Computed values

Al5Nb3O12 (space group Cmcm) was studied in HSE06, where its computed Eg^dir equals 2.10 eV and its computed SOC-corrected band gap equals 1.97 eV.

Within r²SCAN, ZnMnS2 (space group I-42d) is found to have a computed Eg^dir of 2.83 eV.

ordered CdSe0.25S0.75 (space group P-43m) was studied in HSE06, where its computed Eg^dir equals 1.94 eV.

PdSnSe4 (space group P2/c) was studied in HSE06+D3, where its computed Eg^dir equals 0.57 eV, its mass per unit volume equals 6.78 g/cc and its decomposition energy (negative if stable) equals 27 meV per atom.

Cs4HgGa12Sb6P4 (space group R3) was studied in HSE06, where its computed Eg^dir equals 0.33 eV.

Experiment gives KCuThS3 (Cmcm) a band gap of 2.95 eV (optical measurement). Within HSE06, KCuThS3 (space group Cmcm) is found to have a computed Eg^dir of 2.98 eV.

ZnSiO3 (space group Pbca) was studied in HSE06, where its computed Eg^dir equals 5.54 eV.

B2P2O7F2 (space group P-3) was studied in HSE06, where its computed Eg^dir equals 8.63 eV.

Within HSE06, Hg3S2O6 (space group P-1) is found to have a computed Eg^dir of 2.01 eV and a computed SOC-corrected band gap of 2.04 eV.

As measured, LaNbO4 (C2/c) has an optical gap of 4.35 eV (from a fit that allows for excitons, at an unstated temperature, by diffuse reflectance, on a powder). Within r²SCAN, LaNbO4 (space group Cmc21) is found to have a computed Eg^dir of 3.60 eV.

Within HSE06, AuAsTe (space group C2/c) is found to have a computed Eg^dir of 0.86 eV.

GeO(SeO3) (space group Pnma) was studied in HSE06, where its computed Eg^dir equals 4.95 eV.

Within HSE06, MgAs2 (space group I4122) is found to have a computed Eg^dir of 1.49 eV.

LaIrSe2S (space group Pnma) was studied in HSE06+D3, where its computed Eg^dir equals 1.43 eV, its computed SOC-corrected band gap equals 1.33 eV, its mass per unit volume equals 8.54 g/cc and its decomposition energy (negative if stable) equals -10 meV per atom.

Li5SbO5 (space group C2/m) was studied in HSE06, where its computed Eg^dir equals 5.27 eV.

BaSnN2 (space group R-3m) was studied in HSE06, where its computed Eg^dir equals 1.96 eV.

Within HSE06, Cs3Rh2Cl9 (space group P63/mmc) is found to have a computed Eg^dir of 3.11 eV.

YCu2ScTe4 (space group P2/m) was studied in HSE06, where its computed Eg^dir equals 1.15 eV.

As measured, GeSe3 (amorphous) has an optical gap of 2.12 eV (film, evaporated, annealed at 250 C, Tauc plot). As measured, GeSe3 (amorphous) has a density of 4.355 g/cm³ (293 K). Within HSE06+D3, GeSe3 (space group Pbcm) is found to have a computed Eg^dir of 1.43 eV, a computed SOC-corrected band gap of 1.36 eV, a mass per unit volume of 4.82 g/cc and a decomposition energy (negative if stable) of 101 meV per atom.

Within HSE06, Te7S2 (space group C2) is found to have a computed Eg^dir of 1.14 eV.

Experiment gives K2Cd2Te3 (P21/c) a band gap of 1.93 eV (optical). K2Cd2Te3 (space group P41212) was studied in HSE06, where its computed Eg^dir equals 1.93 eV.

Mo(PO4)N (space group P4/n) was studied in HSE06, where its computed Eg^dir equals 3.56 eV.

Within HSE06, SrCdO2 (space group Pmmn) is found to have a computed Eg^dir of 3.40 eV.

Within HSE06, Ba16GeO17 (space group P21/m) is found to have a computed Eg^dir of 1.63 eV and a computed SOC-corrected band gap of 1.63 eV.

AlBPN (space group R3m) was studied in HSE06, where its computed Eg^dir equals 2.56 eV, its mass per unit volume equals 3.01 g/cc and its decomposition energy (negative if stable) equals 206 meV per atom.

Within HSE06, KCu3Se2 (space group P-3m1) is found to have a computed Eg^dir of 2.45 eV.

Sr2AgHg2V3O12 (space group I41/acd) was studied in HSE06, where its computed Eg^dir equals 3.39 eV.

Within HSEsol, ZrAuIn (space group F-43m) is found to have a computed Eg^dir of 0.90 eV and a mass per unit volume of 10.20 g/cc.

Mg3In3As3Se2S (space group Pmm2) was studied in HSE06, where its computed Eg^dir equals 1.19 eV and its mass per unit volume equals 4.28 g/cc.

orthorhombic LaYO3 (space group Pnma) was studied in HSE06, where its computed Eg^dir equals 6.33 eV and its computed SOC-corrected band gap equals 6.31 eV.

Within HSE06, Be2AlPN4 (space group P-4m2) is found to have a computed Eg^dir of 2.62 eV and a mass per unit volume of 3.26 g/cc.

Within HSE06, LaSiAsO6 (space group P-6c2) is found to have a computed Eg^dir of 6.47 eV.